DFT results

With r²SCAN+U, we obtain for Rb2CoPdF6 (No. 123) a highest magnetic moment on any atom of 2.59 μ_B and an E(lowest non-FM order) − E(FM) of -174 meV per magnetic atom.
Calculations on CuAuI4 (No. 13) with HSE06 yield a magnetic moment of 0.00 μ_B/atom.
With DD-r²SCANH with spin-orbit coupling, we obtain for Ba2BiNbO6 (No. 148) a calculated VBM–CBM gap of 3.23 eV. As measured, Ba2BiNbO6 (double perovskite, R-3) has a band gap of 2.8 eV (film, 300 K, UV-vis-NIR absorption).
Calculations on Ba(ClO4)2 (No. 70) with r²SCAN+rVV10 yield a density ρ of 3.75 g/cm³, a formation energy with respect to competing phases of 56 meV atom⁻¹ and an atomization energy per atom of 3.33 eV per atom. In the lab, Ba(ClO4)2 (hexagonal) shows a density of 3.681 g/cm³ (298 K).
Calculations on S2O3Cl4 (P-1) with r²SCAN+D4 yield a cell volume per atom of 20.7 A^3/atom.
With r²SCAN+rVV10, we obtain for RbFeSe2 (No. 119) a calculated lowest direct bandgap of 1.08 eV.
Calculations on CeMg8C (No. 129) with r2SCAN yield a density ρ of 2.65 g/cm³, a formation energy with respect to competing phases of 46 meV atom⁻¹, an atomization energy per atom of 2.56 eV per atom and a DOS at the Fermi level of 0.42 per eV per atom.
Calculations on Ca2Co2Si (No. 71) with r2SCAN yield a highest magnetic moment on any atom of 1.39 μ_B, a magnetic polarization J of 0.25 T, a magnitude of the spin polarization at the Fermi level of 7 % and an E(lowest non-FM order) − E(FM) of 12 meV per magnetic atom.